{"compound": "Ca2ScTaO6", "space_group": "P4/mmm", "method": "MACE-MPA-0 (machine-learned potential)", "ΔEf [eV per atom]": -3.21}
{"compound": "Ba3Al2Zn", "space_group": "P4/mmm", "method": "r2SCAN", "mean atomic volume [Å³/atom]": 35.3}
{"compound": "Fr2HfF6", "space_group": "P-3m1", "method": "r2SCAN", "remark": "without LO-TO splitting", "highest Γ-point phonon frequency [cm⁻¹]": 578}
{"compound": "ScCu2GaO4", "space_group": "P-3m1", "system": "(0001) biaxial strain, ε = +0.75%", "method": "RS-DDH", "calculated energy band gap [eV]": 2.48}
{"compound": "Mo3Rh2Cu3", "space_group": "Amm2", "method": "PBEsol", "remark": "without LO-TO splitting", "highest Γ-point phonon frequency [cm⁻¹]": 247}
{"compound": "Mg2ZnO3", "space_group": "Immm", "system": "pressure: 2 GPa", "method": "DD-RSH-CAM", "calculated energy band gap [eV]": 6.54}
{"compound": "CaNi3ZnAl", "space_group": "P2/m", "method": "PET-OMat-S (machine-learned potential)", "remark": "without LO-TO splitting", "highest Γ-point phonon frequency [cm⁻¹]": 359}
{"compound": "In3As2Sb", "space_group": "P3m1", "method": "LDA", "remark": "doubtful: it includes the strain energy of another functional's geometry", "ΔEf [eV per atom]": -0.14}
{"compound": "Zn5STe4", "space_group": "R3m", "method": "PET-MAD-S 1.6 (machine-learned potential)", "bulk elastic modulus [GPa]": 51}
{"compound": "Rb3K3TeS2Se3", "space_group": "R3", "system": "uniaxially strained by +0.75% along [1-100]", "method": "HLE17", "calculated minimum direct energy gap [eV]": 1.687}
{"compound": "CsLiZnS2", "space_group": "I-4m2", "method": "r2SCAN", "static dielectric constant": 9.0}
{"compound": "Hf2MoAg", "space_group": "Fm-3m", "method": "r2SCAN", "ΔEf [eV per atom]": -0.03}
{"compound": "tetragonal BaNi2As2", "space_group": "I4/mmm", "method": "mBEEF", "remark": "doubtful: it includes the strain energy of another functional's geometry", "ΔEf [eV per atom]": -0.74}
{"compound": "BaSrW2O8", "space_group": "I-4", "method": "r2SCAN+rVV10", "hole conductivity effective mass (directional harmonic mean) [mₑ]": 2.615, "BaWO4–SrWO4 mixing energy (I41/a endmembers as reference) [meV atom⁻¹]": 10.25}
{"compound": "Ba2Rh", "space_group": "P-3m1", "system": "in the Ba2Au lattice", "method": "PET-OMAD-S (machine-learned potential)", "lowest q = 0 optical phonon frequency ν_opt (minus sign if imaginary) [cm⁻¹]": 55.78}
{"compound": "TlInZnSiTe4", "space_group": "I222", "system": "+0.5% uniaxial strain along [100]", "method": "r2SCAN", "strain energy per atom [meV atom⁻¹]": 0.131, "applied uniaxial stress (σ > 0 for tension) [GPa]": 0.271}
{"compound": "PtSiGe", "space_group": "Pmn21", "method": "LDA", "mean atomic volume [Å³/atom]": 16.3}
{"compound": "Ni3In", "space_group": "Pm-3m", "method": "HSEsol", "calculated energy band gap [eV]": 0.00, "observed": "Ni3In (P63/mmc): band gap 0 eV (a metal, no gap)"}
{"compound": "LaYAgMg", "space_group": "P4mm", "method": "HSE06", "calculated energy band gap [eV]": 0.00}
{"compound": "Ti3Sn", "space_group": "Pm-3m", "system": "uniaxial strain ∥ [111]: +1%, transverse dimensions constant", "method": "HSEsol", "density of states N(E) averaged over approximately EF ± 0.2 eV [states/eV per atom]": 0.826, "strain energy per atom [meV atom⁻¹]": 1.507, "applied uniaxial stress (σ > 0 for tension) [GPa]": 2.683}
{"compound": "KZrSbO5", "space_group": "C2/c", "system": "on the lattice of KZrPO5", "method": "PBEsol", "remark": "without LO-TO splitting", "highest Γ-point phonon frequency [cm⁻¹]": 891}
{"compound": "Ta2VMo", "space_group": "Fm-3m", "method": "RPA@r2SCAN", "ΔEf [eV per atom]": -0.08}
{"compound": "Ba2IrZnN", "space_group": "P4/mmm", "method": "HSE06", "mean atomic volume [Å³/atom]": 25.4}
{"compound": "Mg5ZnS2Te4", "space_group": "P3m1", "method": "HSEsol", "lowest q = 0 optical phonon frequency ν_opt (minus sign if imaginary) [cm⁻¹]": 23.66}